Computed values

We ran r2SCAN on YTiNbIr2 [I-4m2] and found that its lattice parameter along the a axis is 4.349 Å, its unit cell dimension c is 10.48 Å, its density is 10.28 g/cc and its mean nearest-neighbour (NN) spacing is 2.710 Å.
We ran PET-OMat-S (machine-learned potential) on GaAuMn [P6_3/mmc, No. 194] and found that its C44 is 22.28 GPa, its Poisson's ratio νH in the Hill approximation is 0.361, its speed of sound (longitudinal, polycrystalline) is 3.517 km/s, its polycrystalline transverse sound velocity is 1.642 km/s and its θD from elastic constants is 217.5 K.
When ordered Sn0.25Si0.75 [P-4m2, No. 115] (at p = 0.5 GPa) is calculated with HSE06, the V/N is 23.1 Å³ per atom.
When tetragonal lanthanum niobate (under biaxial strain of +1.6% in the (001) plane, other dimensions fixed) is calculated with r2SCAN, the theoretical minimum direct energy gap is 4.686 eV. Experiment gives LaNbO4 (C2/c) an optical gap of 4.35 eV (from a fit that allows for excitons, at an unstated temperature, by diffuse reflectance, on a powder).
We ran r2SCAN on Zn5SSe2Te2 [R3m, No. 160] and found that its E_f is -0.40 eV/atom.
We ran r2SCAN+SOC on IrRu5CrTi [Amm2, No. 38] (at p = 12 GPa) and found that its average DOS within approximately ±0.2 eV of the Fermi level is 0.940 states/eV per atom.
When Ni5V [P-1, No. 2] is calculated with HISS, the V/N is 10.5 Å³ per atom.
When Ti [P6/mmm] (+1.5% uniaxial strain along [0001]) is calculated with PBEsol, the lowest optical-branch frequency at the BZ center (negative for an imaginary mode) is 129.0 cm⁻¹.
When damiaoite (In2Pt) is calculated with MS-PBEl, the V/N is 21.8 Å³ per atom. Measurements on In2Pt (Fm-3m) find a volume of 21.48 Å³/atom (diffraction).
We ran MACE-MPA-0 (machine-learned potential) on Ag3AuNi2 [P4/mmm, No. 123] and found that its V/N is 15.6 Å³ per atom.
We ran PBEsol on InTeS [Cmcm, No. 63] and found that its V/N is 25.6 Å³ per atom.
We ran PBEsol on VMo2 [I4/mmm] and found that its lowest optical-branch frequency at the BZ center (negative for an imaginary mode) is 205.9 cm⁻¹.
When Zr3Sn [Cmcm] is calculated with PET-OMat-S (machine-learned potential) (remark: without LO-TO splitting), the ω_max(Γ) is 202 cm⁻¹.
When RuPdSi2 [P4/mmm] is calculated with r2SCAN, the ρλ perpendicular to the c-axis is 11.93 10⁻¹⁶ Ω m² and the ρ0λ along c is 10.68 10⁻¹⁶ Ω m².
We ran rVV10 on As4O5 [P2_1/m, No. 11] and found that its lowest optical-branch frequency at the BZ center (negative for an imaginary mode) is 24.81 cm⁻¹.
We ran PET-OMat-S (machine-learned potential) on Ni2In [Fd-3m] (remark: without LO-TO splitting) and found that its ω_max(Γ) is 318 cm⁻¹.
We ran vdW-DF-C09 on double perovskite strontium aluminum tantalate (at p = 8 GPa) and found that its V/N is 11.4 Å³ per atom.
When AgCoNb [P6_3/mmc, No. 194] is calculated with MACE-MPA-0 (machine-learned potential), the C44 is 14.74 GPa, the Poisson's ratio νH in the Hill approximation is 0.431, the speed of sound (longitudinal, polycrystalline) is 4.659 km/s, the polycrystalline transverse sound velocity is 1.623 km/s and the θD from elastic constants is 221.4 K.
When MoRh2Si [P4/mmm] is calculated with LDA, the theoretical band gap is 0.00 eV.
We ran HSE12s on AlLiIrZr [F-43m, No. 216] (at the lattice parameters of ZrIrCuAl) and found that its lowest optical-branch frequency at the BZ center (negative for an imaginary mode) is 144.3 cm⁻¹.
We ran HISS on MgHgCd2S4 [Pmm2, No. 25] and found that its lowest optical-branch frequency at the BZ center (negative for an imaginary mode) is 37.14 cm⁻¹.
We ran rVV10 on SnTi2S2Se4 [P3m1, No. 156] and found that its C33 is 39.67 GPa, its C44 is 9.53 GPa and its Poisson's ratio νH in the Hill approximation is 0.265.
We ran LDA on monoclinic gallium oxide ((010) in-plane biaxial strain of +3%) and found that its theoretical band gap is 1.77 eV. In the lab, unstrained Ga2O3 (C2/m) shows a band gap of 4.9 eV (bulk).
We ran MN15 on LuAcNa2Te4 [P2/m, No. 10] and found that its V/N is 33.4 Å³ per atom.
We ran PBEsol on Pb2TiO6 [P-31m, No. 162] and found that its V/N is 12.3 Å³ per atom.
We ran LDA on SnGaSe3 [P-31m, No. 162] ((0001) in-plane biaxial strain of +1.5%) and found that its average DOS within approximately ±0.2 eV of the Fermi level is 0.086 states/eV per atom, its strain energy is 4.645 meV per atom and its average in-plane normal stress (+ tensile, − compressive) is 1.943 GPa.
We ran r2SCAN on In2ScYN4 [P4mm, No. 99] and found that its me* is 0.34 m0.
We ran PBEsol on InScLa [P4/nmm, No. 129] and found that its ρλ perpendicular to the c-axis is 17.77 10⁻¹⁶ Ω m², its ρ0λ along c is 10.18 10⁻¹⁶ Ω m² and its Poisson's ratio νH in the Hill approximation is 0.427.
When NaLiCdSnTe4 [I-4] is calculated with HSE06, the density is 4.475 g/cc, the mean nearest-neighbour (NN) spacing is 2.812 Å, the lattice parameter along the a axis is 6.891 Å, the unit cell dimension c is 12.05 Å, the mean separation ⟨d⟩ between sodium and its 4 closest neighbors is 3.087 Å and the mean separation ⟨d⟩ between lithium and its 4 closest neighbors is 2.793 Å.
We ran r2SCAN+D3(BJ) on TiZrHfO6 [P3m1, No. 156] (remark: without LO-TO splitting) and found that its ω_max(Γ) is 596 cm⁻¹.
When InCd2KSe2S2 [Fmm2, No. 42] is calculated with r2SCAN, the density is 4.328 g/cc, the mean nearest-neighbour (NN) spacing is 2.585 Å, the lattice parameter along the a axis is 9.067 Å, the cell length b is 9.801 Å, the unit cell dimension c is 10.38 Å and the average nearest-neighbor distance at the 4-coordinate K site is 3.078 Å.
When sodium dititanate [C2/m, No. 12] is calculated with r2SCAN, the lowest optical-branch frequency at the BZ center (negative for an imaginary mode) is -53.13 cm⁻¹, the mean clamped-ion dielectric constant is 3.442 and the directionally averaged long-wavelength refractive index is 1.855.